DFT results

2H-tantalum disulfide (No. 194) by HSE06+D3(BJ) → ΔEf -1.28 eV atom⁻¹; vs experiment: formation enthalpy = -1.223 eV/atom (powder, Kubaschewski's thermochemical tables)
rock-salt mercury selenide, rock-salt (B1) input geometry by RPA@r2SCAN → ΔEf -0.08 eV atom⁻¹; vs experiment: HgSe (α, F-43m): formation enthalpy = -0.311 eV/atom (298.15 K, third-law evaluation, gas flow vapour pressure)